First-principles data

crystal & space group & functional & result & expt. \\
\hline
C2HfSbSnTi2 & No. 11 & DFT-r2SCAN & cell volume per atom 16.4 Å^3/atom & - \\
MoAlB MAB phase & Cmcm & r2SCAN+rVV10 & theoretical bandgap 0.00 eV & band gap = 0 eV (a metal, no gap) \\